Calculated properties

| compound | symmetry | system | functional | remark | result | expt. |
|---|---|---|---|---|---|---|
| HfZr3Pb2As2 | P-3m1 | P-3m1 chemical order, 0% hetero-pairs | HSE06 | - | electronic density of states near the Fermi level (within about 0.4 eV) 0.598 states/eV per atom | - |
| CoSn2 | Fddd | - | PBEsol | - | V/N 17.9 Å^3/atom | CoSn2 (I4/mcm): volume 18.42 Å³/atom (diffraction) |
| Mg3PbH2 | Cmcm | - | r²SCAN+SOC | - | electronic density of states near the Fermi level (within about 0.4 eV) 0.077 states/eV per atom | - |
| Sc3VRu4 | R-3m | -1.5% biaxial strain in the (0001) plane | OFR2 | - | theoretical E_gap 0.00 eV | - |
| Nb2Zr2Se7Te | Pm | - | r²SCAN+D3(BJ) | - | Nb-site bond length averaged over the 6 nearest neighbours 2.650 Å | - |
| Sr2CrTaO6 | I4/m | - | TASK | not the ground state | energy at which optical absorption first reaches 10 per micrometre 4.295 eV; R(589 nm) 13.70 %; optical constant n at 589 nm 2.175; optical extinction coefficient at a wavelength of 589 nm 0.001; optical constant n at 193 nm 2.621; optical extinction coefficient at a wavelength of 193 nm 1.003 | - |
| In4GaAs3Sb2 | Imm2 | +2.25% biaxial strain in the (010) plane | r2SCAN | - | length of lattice vector a 4.063 Å; unit-cell edge length b 5.764 Å; unit cell dimension c 21.45 Å; ρ_calc 6.593 g/cm^3; average nearest-neighbour interatomic distance 2.816 Å; shortest bond length from As to its first coordination sphere 2.676 Å | - |
| 4H hexagonal Ag | - | under uniaxial strain of -2% in the [0001] direction | r2SCAN | doubtful: the k-mesh, or the interpolation on it, may be too coarse | unit cell dimension c 9.381 Å; average nearest-neighbour interatomic distance 2.885 Å; shortest bond length from Ag to its first coordination sphere 2.885 Å; first-shell Ag bond distance (max.) 2.911 Å | unstrained Ag (4H, P63/mmc): c = 10.11 Å |